First-principles data

* MgZnO₂ (space group P3m1), biaxially strained by -3% in the (101̄0) plane: GGA-PBEsol static dielectric constant 15.8
* cuprite (Cu₂O): rigid-ion Morse (force field) (remark: without LO-TO splitting) highest zone-center phonon 706 cm-1 [experimental value: highest zone-centre phonon = 79 meV, or 637 cm⁻¹ (Γ4- (Γ15-) mode)]
* hcp Rh (space group P6₃/mmc), under 1.5 GPa: PET-OMat-S (machine-learned potential) volume 14.0 Å³/atom [experimental value: Rh (Fm-3m) at ambient pressure: volume = 13.75 Å³/atom (diffraction)]
* Cu₂CdPbS₄ (space group P4mm): r2SCAN+rVV10 density of states within about 0.2 eV of the Fermi level 0.417 states/eV per atom
* InGa₃N₄ (space group P6₃mc): GFN1-xTB (tight binding) volume 13.9 Å³/atom
* MgGeN2 (space group R3m): PBEsol+D3(BJ) formation energy -0.65 eV/atom
* ZrTiO₄ (space group I4̄m2), -3% axial strain in the [001] direction: CHGNet 0.3.0 (machine-learned potential) (remark: without LO-TO splitting) highest zone-center phonon 591 cm-1 [experimental value: unstrained ZrTiO4 (zirconium titanate, Zr/Ti disordered, Pbcn): highest zone-centre phonon = 790 cm⁻¹ (powder, Raman spectroscopy)]
* Li₂TaSbO₆ (space group R3), biaxially strained by +1% in the (0001) plane: r²SCAN calculated smallest direct gap 4.167 eV
* tetradymite-type Sb₂SeTe₂, biaxially strained by +0.75% in the (0001) plane: PBE+D3(BJ) calculated band gap 0.00 eV [experimental value: unstrained Sb2SeTe2 (R-3m): band gap = 0.34 eV (296 K, optical transmission)]
* Ga₅AlN₆ (space group P31m), biaxially strained by +4.5% in the (0001) plane: PET-OMat-S (machine-learned potential) volume 12.4 Å³/atom
* BaSrHf2O6 (space group P4/mmm): HSEsol calculated band gap 5.13 eV
* 21R-SiC, biaxially strained by -1% in the (0001) plane: GGA-PBEsol electron effective mass 0.50 m_e [experimental value: unstrained SiC (α, wurtzite, P63mc): electron mass = 0.6 m_e]
* LuTaO₄ (space group Pc): GGA-PBE hole mass (harmonic mean over directions) 2.634 m_e
* K2MnS2 (space group Ibam), +1.6% uniaxial strain along [100]: GGA-PBEsol volume 26.3 Å³/atom [experimental value: unstrained K2MnS2 (Ibam): volume = 27.06 Å³/atom (diffraction)]
* Ag₅Pb₂O₆ (space group P3̄1m), biaxially strained by -1% in the (112̄0) plane: GGA-PBE lattice constant a 6.030 Å, lattice constant c 6.437 Å, density 8.503 g/cm³, mean distance to the nearest neighbour 2.174 Å, shortest distance from Pb to its first shell of neighbours 2.274 Å, longest distance from Pb to its first shell of neighbours 2.284 Å [experimental value: unstrained Ag5Pb2O6 (P-31m): a = 5.932, c = 6.41 Å]
* MoReTe₄ (space group P6̄m2): rVV10 density of states at the Fermi level 0.654 states/eV per atom, spin polarisation near the Fermi level 31.47 %, largest spin moment on one atom 0.399 μB
* InLiO (space group P4/mmm): GGA-PBE (remark: without LO-TO splitting) highest zone-center phonon 360 cm-1
* LaNbO₄ (space group P4̄m2), in the YNbO₄ lattice: HSEsol calculated smallest direct gap 2.546 eV [experimental value: unstrained LaNbO4 (monoclinic fergusonite, C2/c): band gap = 4.35 eV (powder, UV-vis diffuse reflectance)]
* Y2GaVO7 (space group Cm), -2.25% uniaxial strain along [010]: GGA-PBEsol (remark: doubtful) electron effective mass 3.68 m_e
* Bi₂O₂Se (space group I4/mmm): GGA-PBEsol volume 18.2 Å³/atom [experimental value: volume = 18.49 Å³/atom (diffraction)]
* Mn₂SeTe (space group P6̄m2): MACE-MPA-0 (machine-learned potential) formation energy -0.26 eV/atom
* PtAuZn₂Ge₂ (space group R3m): LDA (remark: doubtful: it includes the strain energy of another functional's geometry) formation energy -0.23 eV/atom
* GaAl3O6 (space group R3): GW (G0W0 from PBE) calculated smallest direct gap 7.061 eV [experimental value: GaAl3O6 (alloy, R-3c): band gap = 7.88 eV (film, XPS energy-loss onset)]
* TlCu₂TaS₄ (space group Ama2), biaxially strained by +1.2% in the (001) plane: GGA-PBEsol (remark: doubtful) hole mass (harmonic mean over directions) 1.108 m_e
* TiSiO₄ (space group Cmmm), biaxially strained by +1% in the (010) plane: GGA-PBE electron effective mass 0.81 m_e
* La4Ti3O12 (space group R-3), -2.25% biaxial strain in the (0001) plane, other dimensions held: GGA-PBEsol calculated band gap 3.08 eV [experimental value: La4Ti3O12 (R-3): optical gap = 3.9 eV (at an unstated temperature, from a diffuse-reflectance Tauc plot, on a powder)]
* FeHfO₃ (space group R3̄): GGA-PBE volume 11.9 Å³/atom
* Ti2PdZn (space group P4/mmm), -2% biaxial strain in the (001) plane: GGA-PBE density of states within about 0.2 eV of the Fermi level 1.048 states/eV per atom, mean Fermi velocity 2.507 10⁵ m/s
* HoB2 (space group P6/mmm), +2% biaxial strain in the (0001) plane, other dimensions held: GGA-PBE magnetic moment 1.26 μB/atom [experimental value: HoB2 (P6/mmm): net moment = 3 μB/atom (in a field of 5 T, at 2 K, by magnetisation, on a single crystal)]
* W₄Mo₃ (space group Fmm2), biaxially strained by -1% in the (001) plane: GGA-PBE density of states within about 0.2 eV of the Fermi level 0.534 states/eV per atom
* InGa₅Sc₂N₈ (space group P4̄2m), +2% axial strain in the [001] direction: GGA-PBEsol calculated smallest direct gap 1.969 eV
* MgCdCo4O6 (space group Cm): GGA-PBE (remark: not the ground state) mean distance from the Co site to its 4 nearest neighbours 1.979 Å